Calculated properties

According to SOGGA, a Mn_V center (site 2 of 7) in V15Co (Cmmm, No. 65) (Mn doping level: 6.67%) has a DOS near E_F (about ±0.4 eV) of 1.326 states/eV per atom.

According to vdW-DF, Ti3TaNb3C7 (R3m) has a DOS near E_F (about ±0.4 eV) of 0.312 states/eV per atom.

At the HSE12 level, Au substituting for Pt (next to 9 Cu and 3 Pt) in PtCu (Pmc21) (1 in 12) shows a DOS near E_F (about ±0.4 eV) of 0.368 states/eV per atom.

At the LDA level, In2Al (Fddd, No. 70) shows a DOS near E_F (about ±0.4 eV) of 0.445 states/eV per atom.

At the LDA level, a V_Ge^{×} center in MgLa2Ge2 (P4/mbm, No. 127) (30 atoms/cell) shows a DOS near E_F (about ±0.4 eV) of 0.468 states/eV per atom.

According to BEEF-vdW, Mo substituting for Hf (next to 3 C and 3 N) in Hf2ZrC2N (P3m1) (1 in 8) has a DOS near E_F (about ±0.4 eV) of 0.261 states/eV per atom.

At the rev-vdW-DF2 level, a S_Te center (site 1 of 3) in ZrTe3 (P2_1/m, No. 11) (1 out of 24) shows a DOS near E_F (about ±0.4 eV) of 0.280 states/eV per atom.

At the HSE06 level, Sc4CoRh5Sn4 (Pm, No. 6) shows a DOS near E_F (about ±0.4 eV) of 0.316 states/eV per atom and a ΔH_mix relative to Sc2Rh3Sn2 (R3m) and Sc2Co3Sn2 (R3m) of 8.044 meV atom⁻¹.

At the LDA level, Al8Si (I4/mmm) shows a DOS near E_F (about ±0.4 eV) of 0.403 states/eV per atom.

At the vdW-DF3-opt1 level, a W_Ta^{×} center (site 3 of 3) in Ti5Ta5W2 (C2/m, No. 12) (36 atoms/cell) shows a DOS near E_F (about ±0.4 eV) of 1.361 states/eV per atom.

At the rev-vdW-DF2 level, BaRh6Ge4 (P-6m2, No. 187) shows a DOS near E_F (about ±0.4 eV) of 0.435 states/eV per atom.

According to SCAN, SrCa3Pt (Pm-3m) has a DOS near E_F (about ±0.4 eV) of 0.644 states/eV per atom.

According to r2SCAN+D3(BJ), HfTiTe3Se (P1, No. 1) has a DOS near E_F (about ±0.4 eV) of 0.330 states/eV per atom.

At the HSE06+D3(BJ) level, a Pd_Ta center (site 1 of 3) in TaSe2 (P-6m2, No. 187) (1 out of 16) (remark: doubtful: the cells may differ in a second way, such as a distortion that only some of them made, so their differences needn't come from the stated change) shows a DOS near E_F (about ±0.4 eV) of 0.360 states/eV per atom.

At the r²SCAN level, BaSr2Cu3As3 (R32) shows a DOS near E_F (about ±0.4 eV) of 0.195 states/eV per atom, a G_H of 40.13 GPa, an E_VRH of 98.87 GPa, a ΔH_mix relative to SrCuAs (P-6m2) and BaCuAs (P-6m2) of 10.56 meV atom⁻¹, a VRH Poisson's ratio of 0.232 and a longitudinal acoustic velocity (polycrystalline average) of 4.471 km s⁻¹.

At the r2SCAN+SOC level, a La_Y center (8-fold site) in Y3Pd2Ga (P4/mmm, No. 123) (1 out of 12) shows a DOS near E_F (about ±0.4 eV) of 0.565 states/eV per atom.

According to TM, a Sn_In center (site 2 of 2) in Ti4AuIn3 (P4/mmm, No. 123) (1 out of 12) has a DOS near E_F (about ±0.4 eV) of 0.924 states/eV per atom.

According to optB88-vdW, Ti5AuIn4 (P4/mmm, No. 123) has a DOS near E_F (about ±0.4 eV) of 0.933 states/eV per atom.

According to r²SCAN, a V_Ni^{×} center (site 1 of 4) in MnPt2Ni5 (Pmmm, No. 47) (32 atoms/cell) has a DOS near E_F (about ±0.4 eV) of 0.908 states/eV per atom, a spin polarization near E_F of -61.32 %, a total spin moment m_s of the cell of 34.19 μ_B and a largest single-site spin moment (m_max) of 3.888 μ_B.

According to HISS, Ti2Ni (Fd-3m, No. 227) has a DOS near E_F (about ±0.4 eV) of 0.236 states/eV per atom.

At the GGA-PBEsol level, an Ag_Pt center (site 4 of 4) in HfMn2Pt9 (P4/mmm, No. 123) (Ag doping level: 11.1%) shows a DOS near E_F (about ±0.4 eV) of 0.586 states/eV per atom, a spin polarization near E_F of 36.11 %, a total spin moment m_s of the cell of 8.461 μ_B and a largest single-site spin moment (m_max) of 3.869 μ_B.

At the GGA-PBEsol level, PtPdSi (Cm) shows a DOS near E_F (about ±0.4 eV) of 0.204 states/eV per atom.

According to r2SCAN+rVV10, Mn substituting for Fe in WFe2Ni (P4/mmm) (1 in 16) has a DOS near E_F (about ±0.4 eV) of 0.615 states/eV per atom, a spin polarization near E_F of -15.13 %, a total spin moment m_s of the cell of 16.93 μ_B and a largest single-site spin moment (m_max) of 2.083 μ_B.

According to GGA-PBEsol, Au6Cu5In (P2/m) has a DOS near E_F (about ±0.4 eV) of 0.301 states/eV per atom.

According to HSE06, a Pt_Y^{×} center in CaYPt2 (P4/mmm, No. 123) (32 atoms/cell) has a DOS near E_F (about ±0.4 eV) of 0.315 states/eV per atom.

According to r²SCAN, a Ba_Sc center (8-fold site) in Sc5Si3 (P6_3/mcm, No. 193) (1 out of 20) has a DOS near E_F (about ±0.4 eV) of 0.582 states/eV per atom.

According to rev-vdW-DF2, a V_Pd^{×} center in Pd4Cu5 (Immm, No. 71) (27 atoms/cell) has a DOS near E_F (about ±0.4 eV) of 0.575 states/eV per atom.

According to HSEsol, a Te_Br center (site 2 of 3) in La4AuBr5 (C2/m, No. 12) (1 out of 15) has a DOS near E_F (about ±0.4 eV) of 0.350 states/eV per atom.

According to OFR2, Pd substituting for Ni (4-fold site) in Ca2RhNi3Sb4 (C222) (1 in 9) has a DOS near E_F (about ±0.4 eV) of 0.580 states/eV per atom.

According to MS0, L10 FePt (P4/mmm) has a DOS near E_F (about ±0.4 eV) of 0.628 states/eV per atom, a spin polarization near E_F of -46.98 % and a largest single-site spin moment (m_max) of 3.207 μ_B. As measured, it has an ordered moment of 2.8 μB (for Fe, by neutron diffraction, on a bulk sample).

At the BEEF-vdW level, Ti2VSi3 (Amm2, No. 38) shows a DOS near E_F (about ±0.4 eV) of 0.685 states/eV per atom.

According to HSE06, a Cl_B center in YPt6B2 (P-31m, No. 162) (1 out of 6) has a DOS near E_F (about ±0.4 eV) of 0.257 states/eV per atom.